Calculated properties

| Formula | Symmetry | Theory | Average volume per atom [Å³ per atom] | measured |
|---|---|---|---|---|
| rhombohedral cesium dichloroiodide (CsICl2) | R-3m, no. 166 | MACE-MPA-0 (machine-learned potential) | 39.1 | volume 35.27 Å³/atom (diffraction) |